Compound & Space group & Case & expt. & Method & Remark & V/N [Å³/atom] \\
\hline
Al4PAs3 & Amm2 & - & - & GGA-PBEsol & - & 22.2 \\
Ba2MnVO6 & Pmm2 & - & - & GGA-PBEsol & - & 12.1 \\
ordered Mg0.25Cd0.5Hg0.25Te & No. 6 & under uniaxial strain of -1.5% in the [010] direction & - & SevenNet-0+D3(BJ) (machine-learned potential) & - & 34.3 \\
TiRuCoNi & No. 216 & - & - & PBE+rVV10L & - & 12.8 \\
Ni2Cu3Al2 & No. 160 & - & - & PET-OMat-S (machine-learned potential) & - & 12.4 \\
Rh & No. 225 & - & volume = 13.75 Å³/atom (diffraction) & CHGNet 0.3.0 (machine-learned potential) & - & 14.2 \\
Zr2NbV2Re & C2/m & +3% biaxial strain in the (010) plane & - & PET-MAD-S 1.6 (machine-learned potential) & - & 18.2 \\
ordered Sn0.75Si0.25C & No. 215 & - & - & GGA-PBE & - & 14.7 \\
ordered CsAuBr2.5Cl0.5 & No. 42 & - & - & PBE+D3 & - & 34.5 \\
CaFCl & No. 129 & (001) biaxial strain, ε = +0.75% & unstrained CaFCl (P4/nmm): volume = 17.23 Å³/atom (diffraction) & r2SCAN+D3(BJ) & - & 16.9 \\
GaB3N2P2 & No. 156 & - & - & PET-OMAD-S (machine-learned potential) & - & 10.1 \\
ordered GeZr0.5Ti0.5O3 & No. 107 & - & - & GGA-PBE & doubtful & 14.1 \\